First-principles data

Compound	Space group	Case	Functional	Remark	Result	experimental value
Na2RbS3	Amm2	-	PET-MAD-S 1.6 (machine-learned potential)	without LO-TO splitting	maximum zone-center phonon frequency (no LO-TO splitting) 495 cm⁻¹	-
tetragonal Pb2HfSnO6	P4/mmm, tetragonal	-	PBEsol	doubtful	hole effective mass (harmonic mean over directions) 1.614 m0	-
GeTiO3	-	nanosheet	PBEsol	-	IP 5.72 eV	-
monoclinic ordered Hf0.25Zr0.75C	C2/m, monoclinic	-	r2SCAN	-	mean distance d_avg of the 6 nearest atoms from the Zr site 2.352 Å	-
GaSBr	Pmmn	-2.4% uniaxial strain along [010]	GW (G0W0 from PBE)	-	theoretical bandgap 2.30 eV	-
HgPbSTe	R3m	-	MACE-MPA-0 (machine-learned potential)	doubtful: it relaxed to a cell whose proportions differ from the given one's by over 8%	modulus of rigidity (Hill average) 3.94 GPa; polycrystalline Young's modulus (Hill) 10.93 GPa; stiffness matrix element C11 50.20 GPa; stiffness matrix element C12 44.27 GPa; stiffness matrix element C13 14.86 GPa; stiffness matrix element C33 6.57 GPa	-
rhombohedral Zr3C	R-3c, rhombohedral	same cell size and shape as Zr3O	PBE	-	electronic density of states at the Fermi level N(EF) 0.871 states/eV per atom	-
tetragonal GaHfTaO6	P42nm, tetragonal	7.5 GPa	PBE	-	length of lattice vector a 4.694 Å; c 9.255 Å; ρ 8.551 g cm⁻³; mean nearest-neighbour (NN) spacing 1.995 Å; mean distance d_avg of the 6 nearest atoms from the Hf site 2.068 Å	-
cubic KTaO3	Pm-3m, cubic	+2% biaxial (001) strain at constant perpendicular cell length	PBE0	-	theoretical direct band gap 4.674 eV	unstrained KTaO3 (Pm-3m): smallest direct gap 4.35 eV (single crystal, spectroscopic ellipsometry)
orthorhombic InGaAlAs3	Fdd2, orthorhombic	-	PW91	doubtful: it includes the strain energy of another functional's geometry	ΔE vs. Cm order 3.858 meV atom⁻¹	-
orthorhombic NbMoV2O8	Pmmm, orthorhombic	-	PBE	-	formation energy per atom -2.24 eV atom⁻¹	-
orthorhombic Mg3HgSTe3	Pmm2, orthorhombic	-	PBE	-	hole effective mass (harmonic mean over directions) 0.329 m0	-